Computed values

MoZrN₂ (P4/mmm, no. 123), in the unit cell of HfZrN₂ by DFT-PBEsol → Debye characteristic temperature from elastic data 515.7 K
SrCaS₂ (R-3m, no. 166) by DFT-PBE → Debye characteristic temperature from elastic data 376.5 K
LiCu₃O₂ (R-3m, no. 166) by DFT-PBEsol → Debye characteristic temperature from elastic data 190.4 K
In₅PAs₂Sb₂ (Imm2, no. 44) by MACE-MPA-0+D3(BJ) (machine-learned potential) → Debye characteristic temperature from elastic data 196.4 K
Sr₂ZrPbO₆ (P4mm, no. 99) by SevenNet-0 (machine-learned potential) → Debye characteristic temperature from elastic data 324.6 K
PbGe₃ (Cm, no. 8) by DFT-PBEsol → Debye characteristic temperature from elastic data 208.7 K
In3NPAs (P3m1) by DFT-PBEsol → Debye characteristic temperature from elastic data 255.4 K
GeSi₁₃ (Cm, no. 8) by MACE-MPA-0 (machine-learned potential) → Debye characteristic temperature from elastic data 528.9 K
ScNi3 (Pm-3m) by DFT-PBEsol → Debye characteristic temperature from elastic data 468.0 K
Cd₂ZnTe₃ (I-4m2, no. 119) by DFT-PBEsol → Debye characteristic temperature from elastic data 178.3 K
In₃Al₂P₄Sb (Cm, no. 8) by PET-OMAD-S (machine-learned potential) → Debye characteristic temperature from elastic data 306.7 K
Cd5BeS3Se3 (P3m1) by DFT-PBEsol → Debye characteristic temperature from elastic data 213.7 K
omega-Ti by MEAM (force field) → Debye characteristic temperature from elastic data 358.1 K; vs experiment: Ti (phase not stated): Debye temperature = 420 K (mostly from low-temperature calorimetry)
w-BN (P6₃mc, no. 186) by DFT-PBE → Debye characteristic temperature from elastic data 1897 K; vs experiment: Debye temperature = 1460 K (w-BN (wurtzite))
hexagonal diamond Si by GFN1-xTB (tight binding) → Debye characteristic temperature from elastic data 543.9 K; vs experiment: Si (phase not stated): Debye temperature = 658 K (1 to 100 K, calorimetric)
In4S5Se (C2) by DFT (LDA) → Debye characteristic temperature from elastic data 257.5 K
SiGe (P3m1, no. 156) by DFT (r2SCAN) → Debye characteristic temperature from elastic data 475.9 K
Ga₄As₃Sb (Amm2, no. 38) by GFN1-xTB (tight binding) → Debye characteristic temperature from elastic data 256.4 K
Ge (P4₃2₁2, no. 96) by GFN1-xTB (tight binding) → Debye characteristic temperature from elastic data 310.6 K; vs experiment: Ge (phase not stated): Debye temperature = 374 K (low-temperature value)
CuAu-ordered InGaP₂ by DFT-PBE → Debye characteristic temperature from elastic data 346.0 K
In2Al4NP5 (Cm) by PET-OMat-S (machine-learned potential) → Debye characteristic temperature from elastic data 395.0 K
W₃Mo₅N₈ (C2/m, no. 12) by DFT-PBEsol → Debye characteristic temperature from elastic data 697.9 K
CuAl₂ (Fm-3m, no. 225), in the unit cell of PtAl₂ by DFT-PBE → Debye characteristic temperature from elastic data 435.5 K; vs experiment: unstrained CuAl2 (I4/mcm): Debye temperature = 402 K (single crystal, from elastic constants, pulse-echo-overlap elastic constants at 4.2 K)
CsMgBi (P4/nmm, no. 129) by DFT (r2SCAN) → Debye characteristic temperature from elastic data 139.3 K